DFT results

| Compound | Space group | System | measured | Theory | Remark | Result |
|---|---|---|---|---|---|---|
| orthorhombic HoCoO3 | - | - | - | DFT-HSE06 | 4f levels left out | calculated smallest direct gap 3.25 eV |
| tetragonal TiAu2 | I4/mmm | - | - | LAK | - | enthalpy of formation -0.36 eV/atom |
| monoclinic LaVI5O16 | P21/c | - | volume 15.52 Å³/atom (293 K, diffraction) | DFT-r2SCAN | - | volume 15.5 Å^3/atom |
| orthorhombic YFeO3 | - | - | - | r²SCAN+rVV10 | - | crystal cohesive energy 6.44 eV/atom |
| CsOs2O6 | Fd-3m | - | - | LAK | - | enthalpy of formation -1.47 eV/atom |
| PbCl2-type BaI2 | - | - | volume 42.18 Å³/atom (diffraction) | r²SCAN+D4 | - | volume 42.5 Å^3/atom |
| monoclinic Ni3Sn4 | C2/m | - | formation enthalpy -168 kJ/mol (solution calorimetry in liquid tin) | rVV10 | - | enthalpy of formation -0.17 eV/atom |
| perovskite YTiO3 | - | - | a = 5.679 Å (293 K, diffraction, on the paper's own axes) | r²SCAN+D4 | - | a-axis length 5.697 Å; unit-cell parameter b 7.579 Å; cell length c 5.293 Å |
| alpha-quartz GeO2 | - | - | volume 13.53 Å³/atom (diffraction) | optB88-vdW | - | volume 13.6 Å^3/atom |
| inverse perovskite LiBaF3 | - | - | refractive index 1.64 (at 193 nm) | DFT-HSE06 | of the electrons alone, at long wavelengths | real part of the refractive index 1.56; n_max − n_min 0.000 |
| hexagonal YAlO3 | P63/mmc | - | volume 12.34 Å³/atom (diffraction) | r²SCAN+D4 | - | volume 11.7 Å^3/atom |
| palladosilicide (Pd2Si) | - | - | formation enthalpy -240.2 kJ/mol, or -0.8297 eV/atom | optB88-vdW | - | enthalpy of formation -0.61 eV/atom |
| GaAs | - | r2SCAN-optimized structure | band gap 1.43 eV (sphalerite, at Γ) | evGW0 | - | calculated smallest direct gap 1.54 eV |
| zinc-blende InP | F-43m | - | electronic permittivity 9.55 (zincblende) | r²SCAN0 | - | high-frequency relative permittivity 8.47 |
| Na2B8O13 | P21/c | - | - | PBE0 | - | calculated smallest direct gap 7.97 eV |
| rhombohedral NaLuS2 | R-3m | - | volume 21.69 Å³/atom (300 K, diffraction) | r²SCAN+D4 | - | volume 21.4 Å^3/atom |
| cubic KF | Fm-3m | r2SCAN-optimized structure | refractive index 1.352 (cubic) | r²SCAN with independent particles and HSE06's gap, at long wavelengths | - | real part of the refractive index 1.39; n_max − n_min 0.000 |
| Ca(OH)2 | P-3m1 | - | highest zone-centre phonon 3637 cm⁻¹ (portlandite, powder, FTIR) | r²SCAN+rVV10, harmonic | without LO-TO splitting | highest phonon wavenumber at q = 0 (without LO–TO splitting) 3790 cm^-1 |
| brucite Mg(OH)2 | - | - | - | BEEF-vdW | - | calculated VBM–CBM gap 4.15 eV |
| D03 Mn3Si | - | - | a = 5.72 Å (cubic AlFe3-type, powder, 300 K, X-ray diffraction) | r²SCAN+rVV10 | - | a-axis length 5.629 Å |
| Cu2ZnSnSe4 | I-42m | on the r2SCAN structure | Cu2ZnSnSe4 (I-4): band gap 1.0 eV | TASK | - | calculated VBM–CBM gap 0.24 eV |
| La3Si2 | P4/mbm | - | - | revTPSS | - | enthalpy of formation -0.70 eV/atom |
| monoclinic KYbW2O8 | C2/c | - | - | BEEF-vdW | - | a-axis length 10.915 Å; unit-cell parameter b 10.458 Å; cell length c 7.741 Å; lattice angle β 131.37 degrees |
| Re2O7 | P212121 | - | a = 5.448, b = 12.508, c = 15.196 Å (diffraction, on the paper's own axes) | HSEsol | - | a-axis length 5.422 Å; unit-cell parameter b 12.593 Å; cell length c 15.748 Å |